Formula & Symmetry & Case & Method & Remark & Result & experiment \\
\hline
WSSe & - & isolated sheet & GFN1-xTB (tight binding) & - & mean 2D Young's modulus 110.5 N/m & - \\
copper lead arsenide (Cu$_2$PbAs$_2$) & I$\bar{4}$2d & - & PBEsol+D3 & - & mean atomic volume 20.8 Å³ per atom & - \\
Ti-Co compound Ti$_5$Co$_3$ & P4/mmm & at 12 GPa & PET-OMat-S (machine-learned potential) & - & mean atomic volume 13.0 Å³ per atom & - \\
aluminum gallium nitride (AlGaN$_2$) & P3m1 & - & LDA (VWN) & - & theoretical band gap E$_g$ 2.90 eV & - \\
Mn-Fe-Pt-Co compound MnFePtCo & Imm2 & -2.4% uniaxial strain along [100] & BEEF-vdW & - & N(E) within ~0.4 eV of E$_F$ 1.254 states/eV per atom; largest local magnetic moment (spin contribution) 2.705 μB & - \\
Sc2InAlN4 & P4mm & - & r2SCAN meta-GGA & doubtful & hole eff. mass (directional harmonic avg.) 0.620 m_0 & - \\
Ti$_4$SnSiN$_2$ & P$\bar{6}$m2 & - & r2SCAN+SOC & - & formation energy -1.23 eV/atom & - \\
La-Pt-Ni compound LaPt$_2$Ni & P4/mmm & - & BEEF-vdW & - & C$_{13}$ 97.27 GPa; C$_{33}$ 184.7 GPa; C$_{44}$ 49.23 GPa; Hill-averaged Poisson ratio 0.329; v$_L$ (polycrystal) 3.668 km s⁻¹; aggregate shear-wave velocity V$_S$ 1.851 km s⁻¹ & - \\
Hf-Mn-Rh compound Hf$_4$MnRh$_3$ & P4/mmm & +2.4% uniaxial strain along [110] & r2SCAN meta-GGA & - & mean atomic volume 16.9 Å³ per atom & - \\
low quartz (SiO$_2$) & - & +1.2% shear strain between [11-20] and [0001] & DD-RSH-CAM & - & theoretical band gap E$_g$ 10.76 eV & unstrained SiO2 (quartz, P3121): band gap 9.0 eV (approximate) \\
Au8Ag2InGa & C2/m & C2/m order & DFT (PBEsol) & - & unit-cell edge length a 8.252 Å; b-axis length 8.363 Å; c 6.291 Å; D$_{calc}$ 15.96 g/cm³; mean NN distance 2.821 Å & - \\
YHfNO2 & I212121 & at 20 GPa & r2SCAN meta-GGA & - & hole eff. mass (directional harmonic avg.) 1.031 m_0 & - \\
Mn-Fe-Pt-Pd compound MnFe$_2$PtPd$_2$ & P4mm & on the lattice of MnFe2PtNi2 & HSE03 & - & theoretical band gap E$_g$ 0.00 eV & - \\
BiInF6 & P-3 & - & DFT (PBEsol) & - & formation energy -2.42 eV/atom & - \\
cubic CsPbCl$_3$ & - & -2% biaxial strain in the (001) plane & MACE-MPA-0 (machine-learned potential) & - & mean atomic volume 36.9 Å³ per atom & unstrained CsPbCl3 (Pm-3m): volume 35.22 Å³/atom (diffraction) \\
Mn-Pt-Pd-Co compound MnPt$_2$PdCo$_2$ & P4mm & - & HSE06 hybrid DFT & - & magnetic moment 1.48 μB per atom & - \\